First-principles data

| Compound | Symmetry | Method | Volume per atom [Å3/atom] | measured |
|---|---|---|---|---|
| RbCuO | I4/mmm | r2SCAN+rVV10 | 21.2 | volume = 22.04 Å³/atom (diffraction) |
| Ba12Ru3MoO28 | P1, #1 | r2SCAN meta-GGA | 16.3 | - |
| Sc12Ni6Al | Im-3, #204 | r2SCAN+rVV10 | 18.9 | - |
| Ti3RhC2 | P6_3/mmc, #194 | r2SCAN meta-GGA | 11.8 | - |
| TaPd15Se32 | P1, #1 | r2SCAN meta-GGA | 21.1 | - |
| alpha-Bi2O2(SeO3) | - | r2SCAN meta-GGA | 16.2 | volume = 15.91 Å³/atom (293 K, diffraction) |
| Ba(SCN)Cl | P2_1/m, #11 | r2SCAN meta-GGA | 23.6 | volume = 23.32 Å³/atom (diffraction) |
| Nb3Cr8Al | R3m | r2SCAN meta-GGA | 13.5 | - |
| La3AlSe6 | Cmc2_1, #36 | r2SCAN meta-GGA | 29.6 | - |
| CuHg2BS4 | Pmn2_1, #31 | r2SCAN meta-GGA | 19.3 | - |
| SrPb3O4 | P-62c, #190 | r2SCAN meta-GGA | 19.7 | - |
| Fe8Co | I4/mmm, #139 | r2SCAN meta-GGA | 11.7 | - |